YAl4N5 (Immm) by MACE-MPA-0+D3(BJ) (machine-learned potential) (remark: without LO-TO splitting) → highest-frequency Γ mode without LO–TO splitting 768 cm^-1
GaAlNP (R3m), at 2.5 GPa by r²SCAN (remark: without LO-TO splitting) → highest-frequency Γ mode without LO–TO splitting 570 cm^-1
tetragonal AlInP$_2$ (P$\bar{4}$m2) by RPBE (remark: without LO-TO splitting) → highest-frequency Γ mode without LO–TO splitting 397 cm^-1
TiGeO4 (Cmmm) by MACE-MPA-0 (machine-learned potential) (remark: without LO-TO splitting) → highest-frequency Γ mode without LO–TO splitting 773 cm^-1
hexagonal BN (P$\bar{6}$m2), +2.25% [1$\bar{1}$00]/[0001] shear strain by vdW-DF-cx (remark: doubtful: differences from other cells or methods may come from unequal k-meshes, smearings or other settings; without LO-TO splitting) → highest-frequency Γ mode without LO–TO splitting 1392 cm^-1; vs lab value: unstrained BN (hexagonal, AA' stacking, P63/mmc): highest zone-centre phonon 1366 cm⁻¹ (Raman spectroscopy)
PbSnP2 (R3m), +4.5% biaxial strain in the (0001) plane, other dimensions held by PET-MAD-S 1.6+D3(BJ) (machine-learned potential) (remark: without LO-TO splitting) → highest-frequency Γ mode without LO–TO splitting 360 cm^-1
hexagonal MoP, (10$\bar{1}$0) plane strained biaxially by -2% by PBE (remark: without LO-TO splitting) → highest-frequency Γ mode without LO–TO splitting 418 cm^-1; vs lab value: unstrained MoP (P-6m2): highest zone-centre phonon 409 cm⁻¹ (single crystal, Raman at room temperature)
monoclinic In$_2$GeHfO$_7$ (Cm) by MACE-MPA-0 (machine-learned potential) (remark: without LO-TO splitting) → highest-frequency Γ mode without LO–TO splitting 867 cm^-1